Simulation summary

We ran DFT (PBEsol) on the (11-20) surface of NiCuAl2 (R3m) (5.5 Å film) and found that its vacuum work function is 4.46 eV.
When AgCuAl2S4 (I-42m) is calculated with HSE06 hybrid DFT, the calculated widest band gap in the vicinity of the Fermi level is 2.590 eV and the calculated electronic gap between occupied and empty levels is 2.590 eV.
We ran r2SCAN meta-GGA on a Mn substitutional on Rh (Mn_{Rh}) in O6RhSr3Y (R-3c) (substitution level 1/4) and found that its net spin magnetization integrated over the cell is 4 Bohr magnetons and its largest local magnetic moment (spin contribution) is 3.424 Bohr magnetons.
Experimentally, undoped InGaO3 (β-Ga2O3 type, C2/m) has a band gap of 3.3 eV (approximate). When Ir substituting for In in hexagonal InGaO3 (P63/mmc) (1 in 8) is calculated with TASK, the calculated widest band gap in the vicinity of the Fermi level is 1.825 eV and the calculated electronic gap between occupied and empty levels is 1.306 eV.
We ran rev-vdW-DF2 on Al4Cu3Ru (P4/mmm) and found that its density of states within about 0.4 eV of the Fermi energy is 0.340 states/eV per atom.
When ordered Sc0.5Ga0.5N (Cm) is calculated with HSE06 hybrid DFT, the calculated widest band gap in the vicinity of the Fermi level is 3.012 eV and the calculated electronic gap between occupied and empty levels is 3.012 eV.
When the (100) surface plane of As2Ba2Mg (Cmc2_1) (6.8-Å-thick slab) is calculated with HSE12s, the calculated band gap is 0.45 eV.
We ran r2SCAN meta-GGA on AsLa4PTe2 (Pmm2) and found that its mean interatomic distance between phosphorus and its 6 nearest neighbouring atoms is 3.037 Å.
We ran SCAN on the (110) surface plane of AcHO (F-43m) (4.1-Å-thick slab) and found that its electron affinity χ is 0.82 eV.
In the lab, undoped CuSiO3 (dehydrated dioptase, R-3) shows a band gap of 3.52 eV (powder, 300 K, UV-VIS reflectance). When a Pt substitutional on Cu (Pt_{Cu}) in CuSiO3 (copper metasilicate) (Pmma) (substitution level 1/6) is calculated with r2SCAN meta-GGA (remark: not the ground state), the calculated widest band gap in the vicinity of the Fermi level is 1.563 eV and the calculated electronic gap between occupied and empty levels is 1.100 eV.
We ran HISS on the (110) surface of Sc5Ru4Rh (P4/mmm) (6.7 Å film) (remark: doubtful: it includes the strain energy of another functional's geometry) and found that its γ_surf is 2.22 J/m2.
When the (11-20) surface plane of GeO6SiSn (P312) (7.2-Å-thick slab) is calculated with HSE06 hybrid DFT (remark: doubtful: the cells may differ in a second way, such as a distortion that only some of them made, so their differences needn't come from the stated change), the calculated band gap is 3.71 eV.
We ran DFT-LDA on NbS2F2 (P-1) (remark: doubtful) and found that its conduction-band effective mass is 2.33 mₑ.
When V8Ni (I4/mmm) is calculated with MEAM (force field) (remark: without LO-TO splitting), the top zone-centre optical mode is 285 1/cm.
When Co6Ir5NiW4 (P1) (near configuration) is calculated with DFT (PBEsol) (remark: doubtful: the reference from which the result counts may be unsound), the pair association energy (negative favors association) is 0.041 eV.
We ran DFT (PBEsol) on the (100) surface plane of Ga3Y4Zn (Imm2) (9.9-Å-thick slab) and found that its density of states within about 0.2 eV of the Fermi energy is 1.107 states/eV per atom.
We ran r2SCAN meta-GGA on the (100) surface plane of SbTi3 (I4/mcm) (10.4-Å-thick slab) and found that its γ_surf is 1.47 J/m2.
When a neutral Sr vacancy in SrPdIn (P31m) (27-atom cell, from the pure elements) is calculated with r2SCAN meta-GGA, the formation energy is 2.59 eV.
When the (11-20) surface plane of Ca4ClIN2 (R-3m) (7.4-Å-thick slab) is calculated with DFT-LDA, the valence band maximum below the vacuum level is 3.12 eV.
When the (100) surface plane of shcherbinaite (vanadia) (3.5-Å-thick slab) is calculated with r²SCAN+D3(BJ), the γ_surf is 0.59 J/m2.
When Bi3CoMn2S6 (C2/m) is calculated with DFT (PBEsol), the density of states within about 0.4 eV of the Fermi energy is 0.601 states/eV per atom, the spin polarization near EF is -53.03 %, the polycrystalline shear modulus in the Voigt-Reuss-Hill approximation is 17.58 GPa, the aggregate Young's modulus Y (VRH) is 49.37 GPa, the frequency of the highest optical mode at Γ in the computed cell is 340.8 1/cm and the largest local magnetic moment (spin contribution) is 2.076 Bohr magnetons.
We ran DFT (PBEsol) on Pb2SSnTe2 (Cm) and found that its lattice constant a is 7.602 Å, its b-axis lattice constant is 4.389 Å, its unit-cell edge length c is 10.73 Å, its volumetric mass density is 7.607 g/cc, its mean nearest-neighbor separation is 3.058 Å and its mean interatomic distance between tellurium and its 6 nearest neighbouring atoms is 3.183 Å.
We ran HSE12s on the (11-20) surface plane of BiMg3Y4 (R-3m) (5.3-Å-thick slab) and found that its vacuum work function is 3.47 eV.
When the (100) surface plane of AgNiZn4 (C2/m) (8.6-Å-thick slab) is calculated with OFR2 (remark: doubtful), the density of states within about 0.2 eV of the Fermi energy is 0.358 states/eV per atom.
When MnNb5 (P4/mmm) is calculated with HISS, the density of states within about 0.2 eV of the Fermi energy is 0.779 states/eV per atom.
We ran r2SCAN meta-GGA on As4Ca2In2Sr (C2/m) and found that its E_form is -0.99 eV/atom.
We ran r2SCAN meta-GGA on the (11-20) surface plane of HfTe (P-6m2) (11.1-Å-thick slab) and found that its γ_surf is 1.08 J/m2.
When a neutral vacant Rh site (Va_{Rh}) (site 2 of 2) in AlPtRh2 (I-4m2) (simulation box of 32 atoms) is calculated with DFT (PBEsol), the density of states within about 0.4 eV of the Fermi energy is 0.894 states/eV per atom.
When Po3Se (Im-3m) is calculated with WC, the mean atomic volume is 33.1 Å^3/atom.
When a neutral Si vacancy (next to 3 Ni, 6 Si and 1 Ti) in Ti2CoNi2Si10 (R-3m) (45-atom cell, from the pure elements) is calculated with r2SCAN meta-GGA, the formation energy is 1.79 eV.
When ordered GaP0.5As0.5 (Pmc2_1) is calculated with BEEF-vdW, the E_form is -0.37 eV/atom.
When BaGaZn (Pnma) is calculated with vdW-DF-cx (remark: doubtful: it includes the strain energy of another functional's geometry), the E_form is -0.39 eV/atom.